Computed values

formula, space group, theory, remark, formation energy [eV per atom], expt.
tetragonal Mo₂Si, I4/mmm, rVV10, -, -0.09, -
tetragonal HfPd, P4/nmm, RPA@r2SCAN, -, -0.64, HfPd (Cmcm): formation enthalpy -134.8 kJ/mol (high-temperature mixing calorimetry at 1400 K)
Zr2Ir3Cd2, R-3m, vdW-DF-C09, doubtful: it includes the strain energy of another functional's geometry, -0.50, -
tetragonal Na₂LiTaS₄, P-42m, PET-OMat-S+D3(BJ) (machine-learned potential), -, -1.14, -